Computed values

Y2LuGaO [P4/mmm], at 15 GPa
functional: PBEsol
lowest optical phonon at the zone centre (negative if imaginary): 116.6 cm⁻¹

In3Pb [Pm-3m]
functional: BEEF-vdW
lowest optical phonon at the zone centre (negative if imaginary): 44.19 cm⁻¹

Al3PAsSb [Cm]
functional: PBEsol
bulk modulus: 69 GPa

CsHSe [P2_1/m]
functional: PBEsol
calculated smallest direct gap: 2.624 eV

MgO (magnesium oxide) [P3m1], on the lattice of ZnO
functional: SevenNet-0 (machine-learned potential)
remark: without LO-TO splitting
top optical phonon: 593 cm⁻¹
measured: unstrained MgO (rocksalt, Fm-3m): highest zone-centre phonon = 396.5 cm⁻¹ (single crystal, 295 K, infrared reflectance)

LiZrRhPb [F-43m]
functional: WC
mean electron mass: 2.55 electron masses

Cd2Si2P3As [C2]
functional: LDA
mean electron mass: 0.33 electron masses

Ga2Al2As3Sb [Cmm2]
functional: PET-OMAD-S (machine-learned potential)
volume: 24 Å³ per atom

Zr2HfNbSe8 [C2/m], +1% biaxial strain in the (100) plane
functional: r2SCAN+rVV10
lattice constant a: 12.44 Å
lattice constant b: 7.475 Å
lattice constant c: 8.997 Å
density: 6.050 g/cm³
mean distance to the nearest neighbour: 2.643 Å
shortest distance from Nb to its first shell of neighbours: 2.623 Å

GaAl3SbAs3 [R3m]
functional: HSE06
mean electron mass: 0.31 electron masses

MoBr6 [P-31m], at 3 GPa
functional: PET-MAD-S 1.6+D3(BJ) (machine-learned potential)
remark: without LO-TO splitting
top optical phonon: 252 cm⁻¹

Rh2CoAl3 [P4/mmm]
functional: PET-OMat-S (machine-learned potential)
bulk modulus: 183 GPa

BaZn3 [P4/mmm]
functional: PBEsol
remark: without LO-TO splitting
top optical phonon: 157 cm⁻¹

Cu2InGaSe2S2 [Fmm2], -2.25% uniaxial strain along [010], other dimensions held
functional: HSE06
calculated smallest direct gap: 1.199 eV
measured: Cu2InGaSe2S2 (alloy, I-42d): band gap = 1.56 eV (nanostructure, 295 K, optical absorption)

AgAl2O3Br [Cm]
functional: WC
remark: doubtful: it includes the strain energy of another functional's geometry
energy of formation: -2.0 eV per atom

Mg3Pt3Ge [R-3m]
functional: HSE06
volume: 17 Å³ per atom